Simulation summary

When AlIn$_{2}$O$_{6}$Sc in R3 is calculated with PBEsol, the enthalpy of formation is -2.45 eV per atom.

When a neutral Ti vacancy defect in γ-titanium monoaluminide in P4/mmm (32-atom simulation cell, Ti-rich chemical potentials) is calculated with PET-OMat-S (machine-learned potential), the defect formation energy is 1.85 eV.

We ran PBE on a two-dimensional (2D) nanosheet of HfSTe in P6$_{3}$mc (3 layers thick) and found that its computed band-gap energy is 0.00 eV.

Experimentally, PtGe (Pnma) has a formation enthalpy of -90.79 kJ/mol (direct synthesis calorimetry). We ran PBE on MnP-type platinum monogermanide in Pnma and found that its enthalpy of formation is -0.47 eV per atom.

When S substituting for N in C$_{2}$HfN$_{2}$Nb$_{3}$ in P$\bar{6}$m2 (substitution level 1/8) is calculated with PBE, the N(E) within ~0.4 eV of E$_{F}$ is 0.392 states/eV per atom.

When the (010) facet of HfO$_{4}$Sn in Cmmm (slab thickness = 6.8 Å) is calculated with PET-OMat-S (machine-learned potential), the surface formation energy is 0.94 J m⁻².

We ran PBEsol on the (100) surface of TiCd in P4/nmm (4.3 Å film) and found that its surface formation energy is 1.60 J m⁻².

We ran r2SCAN on BaLiO$_{6}$ReSr in F$\bar{4}$3m and found that its electron effective mass m* is 1.05 m_e.

When the (110) surface of L10 NiPt in P4/mmm (9.6 Å film) is calculated with EAM (force field), the surface formation energy is 2.48 J m⁻².

We ran vdW-DF on S$_{4}$SnTi in P2/m and found that its V/N is 23.7 Å3/atom.

We ran SevenNet-l3i5 (machine-learned potential) on Se substituting for As (next to 4 In) in In3Ga3P4As2 in P3m1 (1 in 6) and found that its ΔE$_{sub}$ is -0.60 eV.

We ran PBE+D3(BJ) on GaInSeTe in Cm and found that its average layer-to-layer distance is 8.531 angstrom.